First-principles data

γ-MnO2 (C2/m); HSE06 (remark: not the ground state); volume: 10 Å³ per atom; vs experiment: volume = 9.73 Å³/atom (diffraction)
Li (I4/mmm); HSEsol; volume: 21 Å³ per atom; vs experiment: Li (Im-3m): volume = 21.63 Å³/atom (293 K, diffraction)
AuGaS2 (P42/m); PET-OMat-S (machine-learned potential); volume: 32 Å³ per atom
BrClGa2O6 (R3m); HSE06; volume: 18 Å³ per atom